Simulation summary

With PBEsol, we obtain for In1 N1 [F-43m] (remark: without LO-TO splitting) a top optical phonon of 451 cm⁻¹. In experiments on In1 N1 (F-43m), the highest zone-centre phonon is 457 cm⁻¹ (film, Raman scattering).